Compound  Symmetry  System  Functional  Remark  Result  expt.
Sr2LaRuO6  R-3  -3% biaxial strain in the (11-20) plane  PBE0@PBE  -  calculated band gap 2.96 eV  -
TiSiO₄  P2  +3% biaxial strain in (010), no Poisson relaxation  PBE  -  mean in-plane stress, positive in tension 4.907 GPa  -
antifluorite Mg₂Sn  -  -  r2SCAN+rVV10  -  volume 25.6 Å³ per atom  volume 25.80 Å³/atom (diffraction)
Ni₃Cu₃Al₂  Pmm2  -  LDA  -  density of states within about 0.2 eV of the Fermi level 0.469 states/eV per atom  -
GeTiO4  P312  +0.5% biaxial strain in the (0001) plane  AM05  doubtful  hole mass (harmonic mean over directions) 2.376 m_e  -
Zr₃Mo₃GaSn  R3  uniaxially strained by +2.25% along [1-100]  MACE-MPA-0 (machine-learned potential)  -  volume 18.6 Å³ per atom  -
InGaO₃  R-3  -1.2% (0001) biaxial strain  PBEsol  -  lattice constant a 5.179 Å; lattice constant c 14.27 Å; density 6.990 g/cm³; mean distance to the nearest neighbour 1.977 Å; shortest distance from Ga to its first shell of neighbours 1.946 Å; longest distance from Ga to its first shell of neighbours 2.058 Å  -
Mn₃CuZn₄  Im-3m  -3% (111) biaxial strain  PBE  doubtful  mean in-plane stress, positive in tension -8.963 GPa  -